First-principles data

MoSSe, nanosheet by HSE06@PBE (remark: doubtful) -> valence band maximum below the vacuum level 6.15 eV
Zr2SrBaO6 in Pmm2 by SCAN -> calculated E_g (direct) 4.070 eV
Hf4C3N in Pm-3m by MACE-MPA-0 (machine-learned potential) -> polycrystalline shear modulus in the Voigt-Reuss-Hill approximation 216.2 GPa, Young's modulus (Voigt–Reuss–Hill average) 524.4 GPa, elastic constant C11 609.8 GPa, elastic constant C12 151.7 GPa, elastic constant C44 207.9 GPa, Poisson's ratio (Voigt–Reuss–Hill average) 0.213
WVS2Se2 in P3m1, +1% biaxial strain in the (0001) plane by r2SCAN+rVV10 -> N(E) within ~0.2 eV of E_F 0.142 states/eV per atom, spin polarisation of the electronic states near the Fermi level -51.71 %, largest local spin magnetic moment μ_spin 1.016 μB
Nb3Hf3CN5 in P2/m by PBEsol -> ΔE_f -1.48 eV/atom
S in P3_121, under 1.5 GPa pressure by SevenNet-l3i5+D3(BJ) (machine-learned potential) -> volume 21.1 Å³ per atom; vs measured: S (Fddd) at ambient pressure: volume = 25.76 Å³/atom (298 K, diffraction)
CsGeI2Br in Pmmm, +2% biaxial strain in the (001) plane, other dimensions held by PBE (remark: without LO-TO splitting) -> highest-frequency Γ mode without LO–TO splitting 126 cm⁻¹
osbornite (TiN), uniaxial [001] strain of +1.5% by PET-OMat-S (machine-learned potential) -> strain-induced change in total energy 2.844 meV/atom, uniaxial normal stress (compression negative) 6.194 GPa
CoPdOSe in R3m, fixed PdCoOTe cell by r2SCAN -> magnetization M 0.63 μB/atom
LiCaAlSb2 in Pmmm by PBE -> mass per unit volume 3.141 g/cm³, mean distance to the closest neighbouring atom 2.900 Å, lattice parameter a 4.346 Å, unit-cell parameter b 5.343 Å, unit-cell parameter c 7.228 Å, ⟨d⟩ from the Sb site to its 4 NNs 2.826 Å
TaAgO3 in R-3c, uniaxial [0001] strain of +1.5% by revTPSS -> effective mass of electrons 0.45 m0
BaCaHf2O6 in I-42m, at 4.5 GPa by SevenNet-0+D3(BJ) (machine-learned potential) -> volume 13.3 Å³ per atom
SnSb2Te4, nanosheet, +1% in-plane biaxial strain by PBEsol -> strain-induced change in total energy 1.158 meV/atom, average in-plane stress (tensile positive) 1.014 N/m
cubic perovskite TiCaO3 by PBE -> volume 11.7 Å³ per atom; vs measured: TiCaO3 (Pnma): volume = 11.17 Å³/atom (diffraction)
AlGaN2 in P3m1, biaxially strained by -0.5% in the (0001) plane by HSE06 -> calculated E_g (direct) 4.162 eV
InCuAsCl in I2_12_12_1 by LDA -> ΔE_f -0.29 eV/atom
NbTaLiAgO6 in R3, uniaxial [0001] strain of -2% by MACE-MPA-0 (machine-learned potential) -> strain-induced change in total energy 2.246 meV/atom, uniaxial normal stress (compression negative) -3.007 GPa
Al5Ga5C6As2 in P3m1, (0001) plane strained biaxially by +1%, remaining dimensions unchanged by PBEsol -> mean distance to the closest neighbouring atom 2.088 Å, d_min(Ga–first shell) 1.990 Å, maximum first-shell bond length around gallium 2.413 Å
TiMoTe4 in P-3m1, -1% biaxial strain in the (0001) plane by rev-vdW-DF2 -> lattice parameter a 3.586 Å, unit-cell parameter c 27.85 Å, mass per unit volume 7.006 g/cm³, mean distance to the closest neighbouring atom 2.751 Å, d_min(Mo–first shell) 2.740 Å, maximum first-shell bond length around molybdenum 2.741 Å
GaBO2S in Ima2, shear strain of +2.4% between the [010] and [001] directions by PBE -> strain-induced change in total energy 0.509 meV/atom, σ_shear 0.495 GPa
Hg2SeTe in P-4m2, uniaxial [001] strain of -4.5% by Stillinger-Weber (force field) (remark: without LO-TO splitting) -> highest-frequency Γ mode without LO–TO splitting 205 cm⁻¹
ZrN in P63/mmc, +1.6% biaxial strain in the (0001) plane by r2SCAN (remark: doubtful) -> mean Fermi velocity ⟨v_F⟩ 4.618 10⁵ m/s
Pb3HfTi2O9 in P4mm by r2SCAN (remark: doubtful: it relaxed to a cell whose proportions differ from the given one's by over 8%) -> volume 13.3 Å³ per atom
TiCa2SiO6 in P4/mmm, P4/mmm-type order, 67% pairs of dissimilar atoms by LDA (remark: doubtful: it includes the strain energy of another functional's geometry) -> relative energy E_rel (reference: Fm-3m ordering) 31.51 meV/atom
GaIn2AlO6 in R3 by PBEsol -> calculated E_g (direct) 2.298 eV
MoTa2O8 in Cmmm by PBEsol (remark: doubtful) -> N(E) within ~0.4 eV of E_F 0.057 states/eV per atom
GaInSeTe, nanosheet, +2.4% in-plane biaxial strain by SCAN -> effective mass of electrons 0.18 m0
VZrCN in P4/mmm by PBEsol (remark: doubtful) -> mass per unit volume 6.530 g/cm³, mean distance to the closest neighbouring atom 2.157 Å, lattice parameter a 3.149 Å, unit-cell parameter c 4.313 Å, ⟨d⟩ from the V site to its 6 NNs 2.203 Å
Fe2MoB4 in Immm by PET-OMat-S (machine-learned potential) -> volume 8.3 Å³ per atom; vs measured: volume = 8.47 Å³/atom (diffraction)
rock-salt LiCl in Fm-3m by r2SCAN -> volume 16.5 Å³ per atom; vs measured: volume = 17.00 Å³/atom (diffraction)
Mg2SSe in P3m1, uniaxial [0001] strain of +1% by r2SCAN+D3(BJ) -> strain-induced change in total energy 0.410 meV/atom, uniaxial normal stress (compression negative) 0.596 GPa
NiIrGe2 in Pmn2_1 by PBE -> lattice parameter a 3.632 Å, unit-cell parameter b 5.388 Å, unit-cell parameter c 6.140 Å, mass per unit volume 10.95 g/cm³, mean distance to the closest neighbouring atom 2.430 Å, d_min(Ir–first shell) 2.430 Å